According to MS2, CoB (P63/mmc) (on the lattice of IrB) (remark: doubtful) has a net magnetization of 0.0 Bohr magnetons per atom.
At the r²SCAN+rVV10 level, SrCr2C2 (I4/mmm) (-0.5% biaxial strain in the (001) plane) shows a net magnetization of 0.7 Bohr magnetons per atom.
According to AM05, Li8Cr (I4/mmm) has a net magnetization of 0.6 Bohr magnetons per atom.
At the HSE06 level, Mn2TaS6 (C2/m) shows a net magnetization of 0.8 Bohr magnetons per atom.
At the r²SCAN+rVV10 level, Pd3V (Pm-3m) (+1.6% biaxial strain in the (111) plane) (remark: not the ground state) shows a net magnetization of 0.3 Bohr magnetons per atom.
At the HSE06 level, AgCo2Y (P4/mmm) (on the lattice of ScCo2Ag) shows a net magnetization of 0.5 Bohr magnetons per atom.
At the TASK level, L21 AlCo2Ti (remark: doubtful) shows a net magnetization of 0.3 Bohr magnetons per atom. In the lab, it shows a net moment of 0.185 μB/atom.
At the GGA-PBEsol level, GaFeO3 (P63/mmc) (remark: not the ground state) shows a net magnetization of 1.0 Bohr magnetons per atom. When GaFeO3 (orthorhombic Pc2_1n, Pna21) is measured, the saturation moment per atom is 0.09 μB (ceramic, 5 K, vibrating sample magnetometry).
At the DD-r²SCANH level, MnSe (I-4m2) shows a net magnetization of 0.0 Bohr magnetons per atom.
According to WC, PrTeF (P4/nmm) has a net magnetization of 0.7 Bohr magnetons per atom.
At the GGA-PBEsol level, MoCs2Cl4Br2 (I4/mmm) shows a net magnetization of 0.2 Bohr magnetons per atom.
According to PBEsol+SOC, GaNiCo2 (F-43m) has a net magnetization of 0.8 Bohr magnetons per atom.
At the rSCAN level, CdRu2Hf (P4/mmm) shows a net magnetization of 0.2 Bohr magnetons per atom.
At the HISS level, Co2NiGeSi2 (P4mm) shows a net magnetization of 0.3 Bohr magnetons per atom.
At the r²SCAN+rVV10 level, MnCd2I5Cl (Cm) (-1.5% uniaxial strain along [100]) shows a net magnetization of 0.6 Bohr magnetons per atom.
At the HISS level, Nd3SrN (Pm-3m) shows a net magnetization of 2.4 Bohr magnetons per atom.
According to LAK, NiCoZrSi2 (I-4m2) has a net magnetization of 0.3 Bohr magnetons per atom.
According to LDA, Ni3N (P-6m2) (on the lattice of Mn3N) has a net magnetization of 0.1 Bohr magnetons per atom.
According to TASK, InGeCrF6 (P3) (+0.75% uniaxial strain along [11-20]) has a net magnetization of 0.3 Bohr magnetons per atom.
At the r²SCAN level, CaRhCoP2 (I-4m2) shows a net magnetization of 0.2 Bohr magnetons per atom.
According to r²SCAN+rVV10, Fe3Ni3Zn2C2 (Fmmm) has a net magnetization of 0.7 Bohr magnetons per atom.
According to LDA, RuMn2Si (F-43m) (remark: doubtful) has a net magnetization of 0.5 Bohr magnetons per atom.
At the HSE06 level, HgMn4SeTe4 (I-4) (remark: not the ground state) shows a net magnetization of 2.0 Bohr magnetons per atom.
According to v2-sregTM, Cr2NiPt5 (I4/mmm) has a net magnetization of 0.8 Bohr magnetons per atom.